First-principles data

r2SCAN run on ThCN [C2/m] finished: volume = 17.0 Å³/atom
SevenNet-l3i5 (machine-learned potential) run on GaAlP2 [P-4m2] finished: volume = 20.8 Å³/atom
LDA run on OsSb2 [Pnnm], +2% uniaxial strain along [100] finished: volume = 20.9 Å³/atom [experiment: unstrained OsSb2 (Pnnm): volume = 20.95 Å³/atom (diffraction)]
PET-OMat-S (machine-learned potential) run on Al6TaNb [C2/m], +1% (001) biaxial strain finished: volume = 16.2 Å³/atom
AM05 run on PdCo [R-3m] finished: volume = 12.7 Å³/atom
PBEsol run on Zr2LaKO6 [Pmm2] finished: volume = 14.1 Å³/atom
PET-MAD-S 1.6 (machine-learned potential) run on AlBP2 [Cm] finished: volume = 17.3 Å³/atom
LDA run on NaCl-type SnSb finished: volume = 27.6 Å³/atom [experiment: volume = 28.79 Å³/atom (diffraction)]
PBEsol run on PdK2Cl4 [P4/mmm], +1.2% (100) biaxial strain finished: volume = 29.1 Å³/atom [experiment: unstrained PdK2Cl4 (P4/mmm): volume = 28.77 Å³/atom (diffraction)]
r²SCAN+D3(BJ) run on ZrTaS4 [P2/m] finished: volume = 20.8 Å³/atom
PBEsol run on Hg8S7Se [P3m1] finished: volume = 26.0 Å³/atom
PBEsol run on Re4Y2SiGeC2 [Amm2], -1.6% (001) biaxial strain finished: volume = 15.3 Å³/atom